α-titanium in P6$_{3}$/mmc | PBE | electronic density of states near the Fermi level (within about 0.4 eV): 1.253 states/eV per atom
HfCo$_{2}$Ge in P4/mmm | RPBE | electronic density of states near the Fermi level (within about 0.4 eV): 0.802 states/eV per atom
WSiGe in Cmme, superlattice with a 2 + 2 repeat | LDA | electronic density of states near the Fermi level (within about 0.4 eV): 0.190 states/eV per atom | Hill-averaged shear modulus G$_{H}$: 178.3 GPa | VRH-averaged elastic modulus E: 420.5 GPa | Poisson's ratio from the Hill-averaged bulk and shear moduli: 0.179 | speed of sound (longitudinal, polycrystalline): 6.341 km/s | polycrystalline transverse sound velocity: 3.964 km/s
W$_{2}$CrMoN$_{4}$ in P$\bar{3}$m1, superlattice with a 1 + 1 repeat | PBEsol (remark: doubtful) | electronic density of states near the Fermi level (within about 0.4 eV): 0.482 states/eV per atom
Zr$_{3}$CN in R$\bar{3}$ | PBEsol | electronic density of states near the Fermi level (within about 0.4 eV): 0.603 states/eV per atom
ordered Mo$_{0.5}$W$_{0.5}$SiC$_{2}$ in P3m1, superlattice with a 1 + 1 repeat | WC | electronic density of states near the Fermi level (within about 0.4 eV): 0.404 states/eV per atom
SnPbP$_{2}$ in P2/m, superlattice with a 1 + 1 repeat | revTPSS | electronic density of states near the Fermi level (within about 0.4 eV): 0.168 states/eV per atom
TaNbCN in Pmm2, 3 + 3 superlattice | PBE | electronic density of states near the Fermi level (within about 0.4 eV): 0.531 states/eV per atom
Nb$_{3}$CN$_{2}$ in P$\bar{6}$m2 | r2SCAN | electronic density of states near the Fermi level (within about 0.4 eV): 0.366 states/eV per atom
ordered Hf$_{0.5}$Ti$_{0.5}$Si$_{0.5}$Ge$_{0.5}$ in Pmmm, superlattice with a 1 + 1 repeat | r2SCAN+rVV10 | electronic density of states near the Fermi level (within about 0.4 eV): 0.482 states/eV per atom
CuRh in P$\bar{3}$m1, superlattice with a 3 + 3 repeat | PBEsol | electronic density of states near the Fermi level (within about 0.4 eV): 0.891 states/eV per atom | direction-averaged Drude plasma frequency: 6.765 eV | bare in-plane plasma frequency ω$_{p}$,ab: 7.015 eV | Drude plasma frequency for light polarized along c: 6.237 eV | direction-averaged resistivity scaling figure of merit (ρ$_{0λ}$): 5.933 10⁻¹⁶ Ω m² | ab-plane ρ × λ: 5.270 10⁻¹⁶ Ω m²
ordered Hf$_{0.5}$Zr$_{0.5}$SSe$_{0.5}$Te$_{0.5}$ in Pm, superlattice with a 2 + 2 repeat | LDA | electronic density of states near the Fermi level (within about 0.4 eV): 0.204 states/eV per atom
BaPtAs in P6$_{3}$/mmc | PBE | electronic density of states near the Fermi level (within about 0.4 eV): 0.570 states/eV per atom
NiAgCu2Al2 in P4mm, 1 + 1 superlattice | AM05 | electronic density of states near the Fermi level (within about 0.4 eV): 0.323 states/eV per atom
Bi4O4TeS in P4/nmm, 2 + 2 superlattice | PBE | electronic density of states near the Fermi level (within about 0.4 eV): 0.052 states/eV per atom
alpha-elemental tantalum | r2SCAN | electronic density of states near the Fermi level (within about 0.4 eV): 1.239 states/eV per atom | direction-averaged Drude plasma frequency: 8.815 eV | direction-averaged resistivity scaling figure of merit (ρ$_{0λ}$): 4.349 10⁻¹⁶ Ω m² [experimental value: plasma energy = 7.2 eV (295 K, Drude fit)]
MnP-type platinum monogermanide | optB88-vdW | electronic density of states near the Fermi level (within about 0.4 eV): 0.301 states/eV per atom
HfVRe in Imma | PBEsol | electronic density of states near the Fermi level (within about 0.4 eV): 0.590 states/eV per atom
SnSi in R-3m | PBEsol | electronic density of states near the Fermi level (within about 0.4 eV): 0.227 states/eV per atom
Hf$_{2}$CN in P4/mmm, superlattice with a 1 + 1 repeat | PBE | electronic density of states near the Fermi level (within about 0.4 eV): 0.225 states/eV per atom
CaAl$_{2}$PbSi in P3m1 | PBE | electronic density of states near the Fermi level (within about 0.4 eV): 0.264 states/eV per atom
CrMoN2 in P63/mmc | r2SCAN | electronic density of states near the Fermi level (within about 0.4 eV): 0.622 states/eV per atom
Y$_{2}$Ag$_{2}$MgSn in P3m1, superlattice with a 1 + 1 repeat | vdW-DF-cx | electronic density of states near the Fermi level (within about 0.4 eV): 0.693 states/eV per atom
La$_{2}$MnCoSiGe in Pmm2, superlattice with a 1 + 1 repeat | BLYP (remark: doubtful: the average over energy may be far from the value at the Fermi level itself, and can even change the other way) | electronic density of states near the Fermi level (within about 0.4 eV): 0.856 states/eV per atom | electron spin polarization in an energy window around E$_{F}$: -19.12 %
Ga$_{4}$N$_{2}$PAs in Pm | PBEsol | electronic density of states near the Fermi level (within about 0.4 eV): 0.109 states/eV per atom
AuCu3-type ThSn$_{3}$ in Pm$\bar{3}$m | LDA (VWN) | electronic density of states near the Fermi level (within about 0.4 eV): 0.733 states/eV per atom
BaP$_{2}$ in P6/mmm | PBE+SOC | electronic density of states near the Fermi level (within about 0.4 eV): 0.447 states/eV per atom
Cu$_{4}$CoNiSn$_{2}$ in Amm2, superlattice with a 1 + 1 repeat | PBEsol | electronic density of states near the Fermi level (within about 0.4 eV): 0.585 states/eV per atom
Mg$_{2}$ZnCuO$_{4}$ in P$\bar{6}$m2, superlattice with a 1 + 1 repeat | PW91 | electronic density of states near the Fermi level (within about 0.4 eV): 0.209 states/eV per atom | electron spin polarization in an energy window around E$_{F}$: -51.41 % | maximum atom-resolved spin moment: 0.571 Bohr magnetons
tetragonal WSi2 in I4/mmm | PBE | electronic density of states near the Fermi level (within about 0.4 eV): 0.140 states/eV per atom
TiVSi2 in Immm | PBE | electronic density of states near the Fermi level (within about 0.4 eV): 0.651 states/eV per atom
Li$_{4}$ZnFeO$_{4}$ in P$\bar{3}$m1, superlattice with a 1 + 1 repeat | PBEsol (remark: doubtful) | electronic density of states near the Fermi level (within about 0.4 eV): 0.177 states/eV per atom | electron spin polarization in an energy window around E$_{F}$: -100 % | maximum atom-resolved spin moment: 3.533 Bohr magnetons